First-principles data

PBEsol gives Pb6S3Se2Te in P4/mmm a volume per atom of 28.0 Å³/atom.

PET-OMat-S (machine-learned potential) gives HfTaPd2Si4 in Pm (biaxial ε∥ = -1%, (100) plane) a volume per atom of 15.7 Å³/atom.

PBE+D3(BJ) gives indium monotelluride (InTe) in R3m a volume per atom of 34.8 Å³/atom. When InTe (Fm-3m) is measured, the volume is 29.22 Å³/atom (diffraction).

PET-MAD-S 1.6 (machine-learned potential) gives TlScF4 in P4/mmm (ε_[001] = +3%, uniaxial) a volume per atom of 18.3 Å³/atom.